PtBaH₄ (space group Immm) / HSE / calculated bandgap: 2.85 eV
NbSr₃As₃O (space group Pnma) / r²SCAN+rVV10 / net spin moment: 0.00 μB per atom
1T''-NbTe₂ / r²SCAN+rVV10 / calculated density: 7.23 g/cc / energy relative to competing phases: -52 meV atom⁻¹ / cohesive energy: 4.47 eV/atom / DOS at EF: 0.36 per eV per atom; vs experimental value: density 7.6 g/cm³
Pb3SF4 (space group P2/m) / GGA-PBEsol / calculated density: 7.90 g/cc
Sc₂AsSe (space group R3̄m) / GGA-PBEsol / minimum eigenvalue of the electron-phonon resistivity tensor ρe-ph at 300 K: 17.08 μΩ-cm / resistivity anisotropy ρ_max/ρ_min: 1.18 / Ziman resistivity ρe-ph at T = 77 K: 2.18 μΩ-cm / phonon-limited TCR at 300 K: 0.38 % per K / Drude relaxation time at 300 K: 12.0 fs / unscreened plasma energy ħω_p calculated with the PBEsol functional: 4.77 eV
Hf3F11 (space group C2) / r²SCAN / calculated density: 6.96 g/cc / energy relative to competing phases: 98 meV atom⁻¹ / cohesive energy: 5.96 eV/atom
MoTi₃Y₂O₁₂ (space group P1̄) / r²SCAN / volume per atom: 11.5 Å³ per atom
Sn2I3Br (space group P21/m) / r²SCAN+rVV10 / net spin moment: 0.00 μB per atom
FeLiP (space group P4/nmm) / r²SCAN+rVV10 / width of the hyperbolic energy window: 0.00 eV / C* value in CIELAB colour space: 1 / L* colour parameter: 73 / CIELAB a*: -1 / yellowness (b*): 0.00 / flat-surface solar absorptance: 56 %
Zn₃Li₄Ge (space group P4̄m2) / r²SCAN, from the optical spectrum / Drude plasma frequency: 5.77 eV
SnSr₄Te₅ (space group Imm2), gap: HSE06, wavelength: 589, thickness: 500 / an independent-particle absorption spectrum with spin-orbit coupling (r²SCAN, with HSE06's shift) / calculated optical absorption edge minus bandgap (with SOC): 0.05 eV / real part of the complex refractive index at 589 nm including spin-orbit effects: 3.34 / birefringence at 589 nm with SOC: 0.767
RbAgCrO4 (space group P-3m1) / the Bethe-Salpeter equation (on r²SCAN's bands) / BSE binding energy of the lowest singlet exciton: 1.289 eV / splitting between the lowest singlet and the lowest bright exciton: 96 meV / energy of the first non-dark singlet exciton relative to the lowest singlet: 96 meV / total oscillator strength of the lowest bright exciton: 0.19 per nm³ / first bright exciton's oscillator strength in its most strongly absorbed polarisation: 0.3 per nm³ / exciton singlet–triplet splitting: 321.7 meV
antifluorite Li₂Te (space group Fm3̄m) / r²SCAN+rVV10 / volume per atom: 22.7 Å³ per atom; vs experimental value: volume 22.93 Å³/atom (diffraction)
AlYSi (space group Cmcm) / r²SCAN / ρ(300 K) for 8 nm × 8 nm wire from r2SCAN: 25.6 μΩ-cm
Mo₂CClF (space group P3m1) / vdW-DF-cx / volume per atom: 14.4 Å³ per atom
InBi₂Se₄I (space group P3m1) / r²SCAN+rVV10 / formation energy: -0.52 eV/atom